DFT results

DFT-PBE run on Li2CdPb (Fm-3m) finished: mean atomic volume = 20.8 Å^3/atom [experiment: volume = 18.71 Å³/atom (diffraction)]
rev-vdW-DF2 run on W2Sn2SSe7 (P3m1) finished: mean atomic volume = 22.5 Å^3/atom
DFT-PBE run on rhombohedral La₂PbTiO₆ (R3̄, No. 148), +2.4% isotropic strain within the (0001) plane finished: mean atomic volume = 16.0 Å^3/atom
DFT-PBE run on monoclinic Hf₂NbTi₃C₆ (C2/m, No. 12), -2.4% isotropic strain within the (001) plane finished: mean atomic volume = 10.8 Å^3/atom
PET-OMAD-S (machine-learned potential) run on hexagonal Ta₃AlC₂ (P6₃/mmc, No. 194), -2% isotropic strain within the (0001) plane finished: mean atomic volume = 12.8 Å^3/atom [experiment: unstrained Ta3AlC2 (P63/mmc): volume = 13.18 Å³/atom (293 K, diffraction)]
SevenNet-l3i5 (machine-learned potential) run on Sr2SnTiO6 (I4/m) finished: mean atomic volume = 13.0 Å^3/atom
PET-MAD-S 1.6 (machine-learned potential) run on CaMgSi (Pnma) finished: mean atomic volume = 22.8 Å^3/atom [experiment: volume = 22.68 Å³/atom (100 K, diffraction)]
r²SCAN+rVV10 run on W4S2Se3Te3 (P3m1) finished: mean atomic volume = 21.7 Å^3/atom
rigid-ion Morse (force field) run on GeSiO4 (Cmmm), +1% biaxial strain in the (001) plane finished: mean atomic volume = 9.0 Å^3/atom
DFT (LDA) run on TaNbVN3 (P3m1), +2% uniaxial strain along [1-100] finished: mean atomic volume = 9.9 Å^3/atom
DFT-PBEsol run on pyrite-type ruthenium disulfide, -1.5% isotropic strain within the (001) plane finished: mean atomic volume = 14.1 Å^3/atom [experiment: unstrained RuS2 (Pa-3): volume = 14.72 Å³/atom (diffraction)]
DFT-PBEsol run on Pt2MnGa (Fm-3m) finished: mean atomic volume = 14.4 Å^3/atom
SevenNet-0 (machine-learned potential) run on orthorhombic CrBiO₄ (Cmcm, No. 63) finished: mean atomic volume = 13.2 Å^3/atom
PBE+D3(BJ) run on orthorhombic AlB₃N₃As (Pmm2, No. 25) finished: mean atomic volume = 17.5 Å^3/atom
DFT-r2SCAN run on tetragonal KNiPS₄ (P4₂/mnm, No. 136), +3% isotropic strain within the (001) plane finished: mean atomic volume = 27.5 Å^3/atom
PBE+U run on CaCu2VF8 (I-4) finished: mean atomic volume = 12.3 Å^3/atom
DFT-PBEsol run on rhombohedral ScBN₂ (R3m, No. 160) finished: mean atomic volume = 9.8 Å^3/atom
DFT-PBE run on TiTaN2 (P3m1) finished: mean atomic volume = 12.6 Å^3/atom
DFT-r2SCAN run on hexagonal LaH₂F (P6/mmm, No. 191), -1% [112̄0] uniaxial strain finished: mean atomic volume = 17.5 Å^3/atom
DFT-PBE run on orthorhombic Fe₅Ni (Cmmm, No. 65), +0.75% isotropic strain within the (001) plane finished: mean atomic volume = 11.9 Å^3/atom
DFT-PBE run on hexagonal LuLaIr₆B₄ (P6/mmm, No. 191) finished: mean atomic volume = 13.8 Å^3/atom
rVV10 run on orthorhombic BiSeBr (bismuth selenobromide) (Pnma, No. 62) finished: mean atomic volume = 30.7 Å^3/atom
PET-OMAD-S (machine-learned potential) run on rhombohedral MgPb (R3̄m, No. 166) finished: mean atomic volume = 25.5 Å^3/atom
PW91 run on hexagonal In₂GaAlSe₆ (P6̄m2, No. 187) finished: mean atomic volume = 25.4 Å^3/atom
DFT-PBEsol run on 1T-RhTe2 (P-3m1) finished: mean atomic volume = 23.4 Å^3/atom [experiment: RhTe2 (Pa-3): volume = 22.27 Å³/atom (diffraction)]
DFT-PBEsol run on Ba2AuSbS4 (Pmmm) finished: mean atomic volume = 27.8 Å^3/atom
GFN1-xTB (tight binding) run on trigonal MoSeS (molybdenum sulfide selenide) (P3̄m1, No. 164), +1.6% isotropic strain within the (0001) plane (remark: doubtful: it relaxed to a cell whose proportions differ from the given one's by over 8%) finished: mean atomic volume = 19.5 Å^3/atom
vdW-DF2 run on FeO2 (Fd-3m) finished: mean atomic volume = 11.2 Å^3/atom [experiment: FeO2 (P1): volume = 14.21 Å³/atom (diffraction)]
MACE-MPA-0+D3(BJ) (machine-learned potential) run on tetragonal Pb₂HfTiO₆ (P4/mmm, No. 123) finished: mean atomic volume = 13.3 Å^3/atom
DFT-PBEsol run on layered lithium nickel oxide finished: mean atomic volume = 8.2 Å^3/atom
DFT-PBE run on TbNi12ZnIn2 (Pmm2) finished: mean atomic volume = 13.2 Å^3/atom
CHGNet 0.3.0 (machine-learned potential) run on tetragonal BaPbTiSnO₆ (P4₂/mmc, No. 131), -2.4% [001] uniaxial strain finished: mean atomic volume = 13.5 Å^3/atom